We ran PET-OMat-S (machine-learned potential) on Ga2 In1 Lu1 O6 (space group P3̄m1) (ε_biax = -3% in the (0001) plane, all other strains zero) and found that its energy relative to the unstrained cell is 28.03 meV/atom and its mean in-plane stress, positive in tension is -13.36 GPa. We ran PW91 on ordered HgS₀.₅Te₀.₅ (space group P4/mmm) (3 GPa) and found that its density of states within about 0.2 eV of the Fermi level is 0.427 states/eV per atom and its mean Fermi velocity is 7.215 10⁵ m/s. We ran GGA-PBE on ordered Hf₀.₅Ti₀.₅Si₂ (space group Amm2) (under uniaxial strain of -1% in the [001] direction) and found that its energy relative to the unstrained cell is 0.782 meV/atom and its uniaxial stress, positive in tension is -1.513 GPa. We ran r²SCAN on Fe2 S3 (space group R3̄c) (remark: doubtful) and found that its density of states within about 0.2 eV of the Fermi level is 0.245 states/eV per atom. We ran PBE0@PBE on a two-dimensional crystal of In1 Se1 and found that its calculated smallest direct gap is 2.934 eV. In the lab, SbI3 (R-3) shows an electronic permittivity of 4.4 (along c), a refractive index of 2.78 (at 589 nm, 298 K) and a size of the birefringence of 0.46 (single crystal, at 700 nm, 295 K, uniaxial negative). We ran PBE+D3(BJ) on rhombohedral SbI₃ (space group R3̄) and found that its lowest optical phonon at the zone centre (negative if imaginary) is 36.30 cm⁻¹, its mean electronic relative permittivity is 7.581, its long-wavelength refractive index (mean over directions) is 2.753 and its birefringence (extraordinary less ordinary index) is -0.338. We ran PET-OMAD-S (machine-learned potential) on In3 N8 V3 (space group Pm) (+2.4% (001) biaxial strain) and found that its energy relative to the unstrained cell is 6.818 meV/atom and its mean in-plane stress, positive in tension is 3.131 GPa. We ran PET-OMat-S (machine-learned potential) on Fe2PtPd (space group Pmm2) and found that its lowest optical phonon at the zone centre (negative if imaginary) is 63.25 cm⁻¹. We ran GGA-PBE on Al1 Cu2 In1 O4 (space group Imm2) (ε_biax = +1% in the (100) plane, all other strains zero) and found that its calculated smallest direct gap is 0.890 eV. We ran rVV10 on Ir5 Ru1 (space group C2/m) (under uniaxial strain of -3.6% in the [001] direction) and found that its calculated band gap is 0.00 eV. When Pb4SeTe3 (space group R-3m) (-1.2% biaxial strain in the (0001) plane) is calculated with LDA, the volume is 30.9 Å³/atom. We ran GGA-PBE on rock-salt VC (-0.8% (001) biaxial strain) and found that its density of states within about 0.2 eV of the Fermi level is 0.563 states/eV per atom, its mean Fermi velocity is 4.660 10⁵ m/s, its energy relative to the unstrained cell is 2.544 meV/atom and its mean in-plane stress, positive in tension is -6.022 GPa. We ran PBE+D3(BJ) on Cd1 O3 Si1 (space group C2/m) (lattice fixed to that of HgSiO₃) and found that its electron effective mass is 0.34 m_e. We ran SevenNet-l3i5 (machine-learned potential) on a two-dimensional crystal of Ge3 O9 Sb2 (in-plane uniaxial ε = +1.5%, ⊥ shortest lattice translation) and found that its energy relative to the unstrained cell is 0.404 meV/atom and its uniaxial stress, positive in tension is 0.265 N/m. When Hf2 O6 Sn1 Sr1 (space group P4/mmm) (3 GPa) is calculated with PET-OMat-S (machine-learned potential), the bulk modulus is 177 GPa. We ran LDA on ordered Nb₀.₅Ta₀.₅Si (space group Pmmm) and found that its volume is 15.2 Å³/atom. We ran GFN1-xTB (tight binding) on zinc-blende AlP (space group F-43m) and found that its energy relative to the wurtzite structure is -4.78 meV/atom. As measured, PtGe (Pnma) has a formation enthalpy of -91 kJ/mol (by direct synthesis calorimetry). When MnP-type PtGe (space group Pnma) is calculated with GGA-PBEsol, the formation energy is -0.51 eV/atom. As measured, RuAl (Pm-3m) has a shear modulus of 106 GPa (polycrystal, experimental column of Table 8) and a Young's modulus of 267 GPa. When CsCl-type RuAl is calculated with GGA-PBEsol, the density of states within about 0.2 eV of the Fermi level is 0.786 states/eV per atom, the mean Fermi velocity is 5.620 10⁵ m/s, the shear modulus (Hill average) is 113.3 GPa, the Young's modulus (Hill average) is 290.0 GPa, the elastic constant C11 is 333.7 GPa and the elastic constant C12 is 161.3 GPa. We ran LDA on Nb1 Re1 S2 Se2 (space group P6̄m2) (6 GPa) (remark: doubtful) and found that its density of states at the Fermi level is 0.568 states/eV per atom. We ran r²SCAN on ordered AlP₀.₅As₀.₅ (space group P4̄m2) and found that its density is 3.061 g/cm³ and its mean distance to the nearest neighbour is 2.402 Å. When Ga4 O8 Sn1 (space group C2/m) is calculated with MACE-MPA-0 (machine-learned potential), the lowest optical phonon at the zone centre (negative if imaginary) is 95.31 cm⁻¹. We ran GGA-PBE on Li2TaNbO6 (space group R3) (+1.2% biaxial strain in the (0001) plane) (remark: doubtful) and found that its electron effective mass is 3.01 m_e. We ran HSE06@PBE on alpha-Ge₃N₄ and found that its calculated smallest direct gap is 3.762 eV. We ran PET-OMat-S (machine-learned potential) on N3 Nb1 Ta2 (space group P6̄) and found that its volume is 11.6 Å³/atom. We ran LDA on Ga1 In1 N6 Sc4 (space group C2/m) and found that its hole mass (harmonic mean over directions) is 0.534 m_e. When ordered K₀.₅Li₀.₅S (space group P3m1) is calculated with GGA-PBE, the formation energy is -0.83 eV/atom. When PbCdF4 (space group P4/mmm) is calculated with LDA, the formation energy is -2.37 eV/atom. When Co1 O6 P2 (space group C2/c) is calculated with GGA-PBE, the largest spin moment on one atom is 2.551 μB. As measured, O4 Ta1 Y1 (P2/c) at ambient pressure has a volume of 12.21 Å³/atom (diffraction). We ran AM05 on O4 Ta1 Y1 (space group P4̄m2) (3 GPa) and found that its volume is 11.1 Å³/atom. When Al9 Ru2 (space group P2₁/c) is calculated with SevenNet-0 (machine-learned potential) (remark: without LO-TO splitting), the highest zone-center phonon is 320 cm-1. We ran GGA-PBE on Fe3 Pt3 Sc1 Ta1 (space group P4̄m2) (+2% (001) biaxial strain) and found that its lattice constant a is 3.925 Å, its lattice constant c is 7.759 Å, its density is 13.60 g/cm³, its mean distance to the nearest neighbour is 2.698 Å, its shortest distance from Sc to its first shell of neighbours is 2.775 Å and its longest distance from Sc to its first shell of neighbours is 2.865 Å.